Hf1 Se4 Zr1 (#65), under 4 GPa by AM05 -> density of states N(E) averaged over approximately EF ± 0.2 eV 0.086 states/eV per atom
K4 P2 Pb1 (#166), at the lattice parameters of K4HgP2 by PBEsol -> computed band gap Eg 0.00 eV
As1 F6 Li1 (#148), under uniaxial strain of -2% in the [11-20] direction by PET-OMAD-S (machine-learned potential) -> cell volume per atom 12.1 Å3/atom
Hf1 O5 W1 (#107) by PW91 -> computed band gap Eg 1.58 eV
Cd1 Mg2 O3 (#71) by PBE -> cell volume per atom 11.1 Å3/atom
Nb6 W1 (#69), under uniaxial strain of +2.4% in the [100] direction by LDA -> density of states N(E) averaged over approximately EF ± 0.2 eV 1.158 states/eV per atom
rock-salt NaBr (Fm-3m) by GW (G₀W₀@PBE) -> computed smallest direct gap 6.549 eV [expt.: band gap = 7.1 eV]
Ge1 O6 Pb1 Zn2 (#146) by PBE -> frequency of the lowest Γ-point optical mode (negative values denote imaginary frequencies) 101.4 cm^-1